Calculated properties

Formula & Symmetry & System & Functional & Remark & Result & measured \\
\hline
triclinic Cu2TlCsBr3Cl & P1, triclinic & - & r2SCAN meta-GGA & - & hole mass (harmonic mean over directions) 2.673 m_e; highest zone-centre vibration of the computed cell 353.8 cm⁻¹; energy of mixing from CsTlCu2Cl4 and CsTlCu2Br4 in the I222 structure -0.778 meV/atom & - \\
monoclinic TiK2Cl2I4 & C2/m, monoclinic & - & PBE0 & without LO-TO splitting & top optical phonon 364 cm-1 & - \\
HfZrO4 & Pc & - & GGA-PBEsol & - & volume 11.1 Å³/atom & - \\
Pb2C & I-4m2 & - & MACE-MPA-0 (machine-learned potential) & doubtful: the cell is unstable against strain in DFT & bulk modulus 36 GPa & - \\
rhombohedral In2B3AsBi4 & R3m, rhombohedral & - & HSE06 hybrid DFT & - & theoretical band gap 0.00 eV & - \\
In5P2AsBi2 & R3m & - & MACE-MPA-0 (machine-learned potential) & - & elastic constant C44 12.23 GPa; Poisson's ratio (Hill average) 0.365; longitudinal speed of sound in a polycrystal 3.323 km/s; transverse speed of sound in a polycrystal 1.534 km/s; elastic Debye temperature 162.2 K & - \\
monoclinic Zn2PbSeTe2 & Cm, monoclinic & on the lattice of PbCd2SeTe2 & HISS & - & theoretical smallest direct gap 2.154 eV & - \\
tetragonal InK2H5 & P4/mmm, tetragonal & - & BLYP & - & mean electronic relative permittivity 3.233; long-wavelength refractive index (mean over directions) 1.798 & - \\
ZnInGaSnN4 & Pm & - & GGA-PBEsol & - & lowest optical phonon at the zone centre (negative if imaginary) 97.45 cm⁻¹ & - \\
In2Ga2NSb3 & Cm & at 3 GPa & PET-MAD-S 1.6 (machine-learned potential) & without LO-TO splitting & top optical phonon 575 cm-1 & - \\
rhombohedral SnGaAlI6 & R3, rhombohedral & - & r²SCAN50 & - & theoretical smallest direct gap 5.063 eV & - \\
orthorhombic LiNO2 & Imm2, orthorhombic & - & AM05 & - & volume 10.4 Å³/atom & - \\
Mg2Sn2Se3Te & Cm & -1% biaxial strain in the (100) plane & GGA-PBEsol & - & energy relative to the unstrained cell 1.162 meV/atom; mean in-plane stress, positive in tension -0.762 GPa & - \\
irarsite (IrAsS) & P2_13, cubic & - & HSE06 hybrid DFT & - & theoretical smallest direct gap 3.046 eV & - \\
trigonal InB2P2Sb & P3m1, trigonal & - & MS0 & - & volume 18.3 Å³/atom & - \\
monoclinic Zr3GeO8 & C2/m, monoclinic & - & GGA-PBEsol & - & volume 11.9 Å³/atom & Zr3GeO8 (I-42m): volume 10.91 Å³/atom (diffraction) \\